Formula  Symmetry  Case  lab value  Functional  Remark  Calculated band gap E_g [eV]
wurtzite GaP  P6₃mc  -  GaP (P63mc): band gap = 2.19 eV (nanostructure, film, 10 K, photoluminescence excitation)  HSE06  -  2.2
potassium sodium zirconium chloride KNaZrCl₆  I4̄  -  -  evGW@r2SCAN  -  7.5
KCN  Pmmn  +4.5% shear strain between [001] and [100]  -  HSE06  -  6.9
tin silicide SnSi₂  I4̄m2  (001) biaxial strain, ε = -1%  -  GW (G₀W₀@r2SCAN)  -  0.8
barium copper sulfide BaCu₂S₂  P3̄m1  -  BaCu2S2 (α, Pnma): band gap = 2.3 eV  HSE06  -  2.1
TiTaNbMo3  Cmm2  -  -  PBEsol+DMFT  -  0.0
HgIn₂SeTe₃  P1  -  -  HSE06  -  1.3
La-Y-Ga compound La₂YGa  P4/mmm  using the La₂YSn cell parameters  -  HSE12+SOC  -  0.0
Cu2CdTiS2Te2  Fmm2  at 2 GPa  -  evGW0@r2SCAN  -  0.9
Ta-Re compound TaRe  Pm3̄m  -  -  LDA  -  0.0
SnCd3SeTe3  R3m  on the lattice of SnGe3SeTe3  -  HSE06  -  0.0
magnesium zinc telluride MgZn₃Te₄  P4̄3m  +3% biaxial (110) strain at constant perpendicular cell length  unstrained MgZn3Te4 (alloy, F-43m): band gap = 2.4 eV (UV-vis-NIR transmittance)  DD-RSH-CAM  -  2.3
Pb2SeTe  Pmm2  +1.6% uniaxial strain along [010]  unstrained PbSe0.5Te0.5 (alloy, Fm-3m): band gap = 0.3 eV (300 K, optical gap)  HISS  -  0.9
cubic antiperovskite OSnSr₃  -  -  -  HSEsol  doubtful: the gap is so narrow that the bands may be crossed or inverted  0.1
CuO₃Si  R3̄  -  CuO3Si (dehydrated dioptase, R-3): band gap = 3.52 eV (powder, 300 K, UV-VIS reflectance)  r²SCAN  -  0.0
La-Au-Zn-Ga compound LaAuZnGa₂  I4̄m2  -  -  HSEsol  -  0.0
Sb₂SeTe₂  P2₁/m  -  Sb2SeTe2 (R-3m): band gap = 0.34 eV (296 K, optical transmission)  r²SCAN  -  0.3
cesium indium iodide Cs₃In₂I₅  C2/m  -  -  HSE06  -  3.2
Ge₂S₄SbScSe  Cm  -  -  mTASK  -  1.1
Ge₉Si₇  P3m1  +2.4% strain along the [0001] axis, no transverse cell relaxation  -  HISS  -  0.9
gallium niobium oxide GaNbO₄  C2/m  (001) biaxial strain, ε = +1.5%  -  DD-PBE0  -  5.7
O₆PdPtTe₂  P1̄  -  -  HSE06  -  2.0
platinum boride Pt₂B  P6₃/mmc  -  -  HISS  -  0.0
Ca-Be compound CaBe₃  P6₃/mmc  -  -  PBEsol  -  0.0